Calculated properties

When the palladium(II) oxychloride (1 0 1) surface [I4₁/amd, tetragonal] (half a plane of Pd termination above Cl, from the bulk band edges) is calculated with HSE06 hybrid DFT, the valence band maximum below the vacuum level is 6.95 eV.
When the (10-12) surface of Cd2TeSe [P3m1] (ending in half a plane of Cd over Se, from the bulk band edges) is calculated with HSE06 hybrid DFT, the valence band maximum below the vacuum level is 5.96 eV.
We ran r2SCAN meta-GGA on the YCuS₂ (0 0 1) surface [Pnma, orthorhombic] (Cu termination above half a plane of S and 2 Y, from the bulk band edges) and found that its valence band maximum below the vacuum level is 5.52 eV.
When the MgVO₂ (101̄4) surface [R3̄m, rhombohedral] (MgVO₂ termination above MgVO₂, from the bulk band edges) is calculated with r2SCAN+U, the valence band maximum below the vacuum level is 2.23 eV.
When the C₁₀H₁₈Cu₂N₄O₁₀ (1 0 0) surface [P1̄, triclinic] (H (out of CuH₂C) termination above H (out of HO₂), N (out of NH), H (out of NH), 2 O (out of HO₂), CuHC (out of CuH₂C) and H, from the bulk band edges) is calculated with HSE06 hybrid DFT, the valence band maximum below the vacuum level is 6.42 eV.
When the (331) surface of cubic BaCl2 [Fm-3m] (ending in Cl over Ba, from the bulk band edges) is calculated with r2SCAN+rVV10, the valence band maximum below the vacuum level is 7.07 eV.
We ran r2SCAN+rVV10 on the (001) surface of MgHgSn2As4 [I-4] (ending in half a plane of As over HgSn, from the bulk band edges) and found that its valence band maximum below the vacuum level is 5.06 eV.
When the (001) surface of YAg(CO3)2 [C2/c] (ending in O over O and CO, from the bulk band edges) is calculated with HSE06 hybrid DFT, the valence band maximum below the vacuum level is 8.03 eV.
We ran r2SCAN+rVV10 on the delta-germanium disulfide (1 1 0) surface (S termination above Ge, from the bulk band edges) and found that its valence band maximum below the vacuum level is 6.47 eV.
When the α-cesium chloride (3 2 1) surface (half a plane of CsCl termination above CsCl, from the bulk band edges) is calculated with HSE06 hybrid DFT, the valence band maximum below the vacuum level is 6.55 eV. In the lab, CsCl (Pm-3m) shows an ionisation energy of 7.71 eV (photoelectric threshold).
We ran HSE06 hybrid DFT on the Ge₂SeS (0 1 2) surface [Pmc2₁, orthorhombic] (Se termination above S and Ge, from the bulk band edges) and found that its valence band maximum below the vacuum level is 5.37 eV. As measured, Ge2SeS (alloy, Pnma) has an ionisation energy of 5.6 eV (XPS).
We ran HSE06 hybrid DFT on the (311) surface of Gd2CuO4 [Cmce] (ending in half a plane of O over 2 O and Gd2O, from the bulk band edges) and found that its valence band maximum below the vacuum level is 6.34 eV.
We ran r2SCAN meta-GGA on the strontium pyrotantalate (1 1 0) surface [Cmcm, orthorhombic] (SrO termination above O, from the bulk band edges) and found that its valence band maximum below the vacuum level is 5.48 eV.
When the NaSr₃NbO₆ (011̄2) surface [R3̄c, rhombohedral] (half a plane of NaSr termination above O, from the bulk band edges) is calculated with r2SCAN meta-GGA, the valence band maximum below the vacuum level is 3.22 eV.
We ran r2SCAN+rVV10 on the CdGa₂SnAs₄ (0 0 1) surface [I4̄2m, tetragonal] (half a plane of Ga termination above 2 As, from the bulk band edges) and found that its valence band maximum below the vacuum level is 4.83 eV.
When the (100) surface of Y2Cu2O5 [Pna21] (ending in half a plane of O over Cu, Y, half a plane of O and O, from the bulk band edges) is calculated with r2SCAN meta-GGA, the valence band maximum below the vacuum level is 5.66 eV.
When the (001) surface of Sr3SnS4 [I4/mmm] (ending in Sr2S2 over SrSnS2, from the bulk band edges) is calculated with r2SCAN+rVV10, the valence band maximum below the vacuum level is 3.04 eV.
When the (101) surface of CaWO4 [I41/a] (ending in CaO over O, from the bulk band edges) is calculated with HSE06 hybrid DFT, the valence band maximum below the vacuum level is 7.19 eV.
When the CaTiN₂ (1 0 0) surface [Pmmn, orthorhombic] (CaTiN₂ termination above CaTiN₂, from the bulk band edges) is calculated with HSE06 hybrid DFT, the valence band maximum below the vacuum level is 4.08 eV.
When the tetraindium triselenide (1 0 0) surface [Pnnm, orthorhombic] (In termination above In and InSe, from the bulk band edges) is calculated with HSE06 hybrid DFT, the valence band maximum below the vacuum level is 4.36 eV.
We ran HSE06 hybrid DFT on the perovskite Mn₂CrSbO₆ (0 0 1) surface (2 O termination above CrSb, from the bulk band edges) and found that its valence band maximum below the vacuum level is 6.37 eV.
When the HfGe₂O₆ (1 1 0) surface [C2/c, monoclinic] (GeO₂ termination above O, from the bulk band edges) is calculated with HSE06 hybrid DFT, the valence band maximum below the vacuum level is 9.15 eV.
We ran HSE06 hybrid DFT on the Cu₂InAlS₄ (0 0 1) surface [I4̄2m, tetragonal] (half a plane of Cu termination above 2 S, from the bulk band edges) and found that its valence band maximum below the vacuum level is 5.54 eV.
When the pyrochlore yttrium dititanate (1 0 0) surface (half a plane of Y₂Ti₂ termination above O, from the bulk band edges) is calculated with HSE06 hybrid DFT, the valence band maximum below the vacuum level is 7.46 eV.
We ran r2SCAN meta-GGA on the sodium metathioborate (112̄0) surface [R3̄c, rhombohedral] (Na₂S termination above S, from the bulk band edges) and found that its valence band maximum below the vacuum level is 4.65 eV.
We ran r2SCAN meta-GGA on the MgH₂Se₂O₈ (0 0 1) surface [P2₁/c, monoclinic] (half a plane of Mg termination above O, from the bulk band edges) and found that its valence band maximum below the vacuum level is 9.17 eV.
We ran HSE06 hybrid DFT on the AuSeO₃ (0 1 0) surface [P1̄, triclinic] (Se termination above O, from the bulk band edges) and found that its valence band maximum below the vacuum level is 6.68 eV.
When the (001) surface of Ba5Cd2Sb4O2 [C2/m] (ending in Ba over O, from the bulk band edges) is calculated with r2SCAN+rVV10, the valence band maximum below the vacuum level is 2.06 eV.
When the Cu₂GaAlTe₄ (1 0 1) surface [I4̄2m, tetragonal] (half a plane of Ga termination above Te, from the bulk band edges) is calculated with HSE06 hybrid DFT, the valence band maximum below the vacuum level is 5.39 eV.
When the CaBi₂PdO₆ (101̄4) surface [R3, rhombohedral] (O termination above O, O and 2 Bi, from the bulk band edges) is calculated with HSE06 hybrid DFT, the valence band maximum below the vacuum level is 6.66 eV.
We ran r2SCAN+rVV10 on the AgAlSiSe₄ (0 0 1) surface [I4̄, tetragonal] (half a plane of Al termination above 2 Se, from the bulk band edges) and found that its valence band maximum below the vacuum level is 5.97 eV.
We ran HSE06 hybrid DFT on the MgNbF₆ (1 1 1̄) surface [C2/m, monoclinic] (half a plane of F termination above F, from the bulk band edges) and found that its valence band maximum below the vacuum level is 6.41 eV.